orthorhombic GaIn4P4Sb (No. 44) by SevenNet-0 (machine-learned potential) -> volume 27 Å³ per atom
Y4ZnGa3 (Imm2) by PET-OMAD-S (machine-learned potential) -> volume 23 Å³ per atom
orthorhombic AlLiNiSc (No. 44) by hybrid DFT (HSE06) -> volume 15 Å³ per atom
tetragonal OSbYZn (No. 129) by DFT (r2SCAN) -> volume 20 Å³ per atom
tetragonal InPd7 (No. 139) by DFT-PBEsol -> volume 15 Å³ per atom
cubic NiRuScZn (No. 216) by DFT-PBEsol -> volume 14 Å³ per atom
tetragonal CaCl2CsH (No. 123) by HISS -> volume 27 Å³ per atom
triclinic NbP4Ta (No. 2) by DFT (r2SCAN) -> volume 16 Å³ per atom
orthorhombic Cu8NiPd3Si4 (No. 71) by PET-OMat-S (machine-learned potential) -> volume 13 Å³ per atom
Na3Ba3SbBi2 (P-62m) by BEEF-vdW -> volume 38 Å³ per atom
tetragonal Al3Cu2Pt3 (No. 99) by PET-OMat-S (machine-learned potential) -> volume 15 Å³ per atom
rhombohedral AuBaPd2 (No. 166) by r2SCAN+SOC -> volume 25 Å³ per atom
CsTiO6I (C2) by DFT-PBEsol -> volume 17 Å³ per atom
cubic BiHoPd (No. 216) by BEEF-vdW -> volume 27 Å³ per atom
La2RhPtP2 (P-6m2) by DFT (r2SCAN) -> volume 21 Å³ per atom
orthorhombic LaNiSiSn (No. 63) by DFT (r2SCAN) -> volume 21 Å³ per atom
orthorhombic MgO5Si2 (No. 63) by DFT (r2SCAN) -> volume 9 Å³ per atom
monoclinic La2S3 (lanthanum(III) sulfide) (No. 12) by DFT (r2SCAN) -> volume 32 Å³ per atom [lab value: La2S3 (Pnma): volume = 25.78 Å³/atom (diffraction)]
hexagonal In3Pd2PtTi3 (No. 189) by DFT (LDA) (remark: doubtful) -> volume 17 Å³ per atom
tetragonal BaFNaSe (No. 129) by PET-MAD-S 1.6 (machine-learned potential) -> volume 24 Å³ per atom
tetragonal Ag2HgS4Si (No. 121) by DFT (r2SCAN) -> volume 22 Å³ per atom
tetragonal AgS2Y (No. 113) by hybrid DFT (HSE06) -> volume 22 Å³ per atom
orthorhombic Cu2Se3Si (No. 44) by DFT (r2SCAN) -> volume 21 Å³ per atom
orthorhombic AuCs3Ge4 (No. 59) by DFT-PBEsol -> volume 35 Å³ per atom [lab value: volume = 35.69 Å³/atom (diffraction)]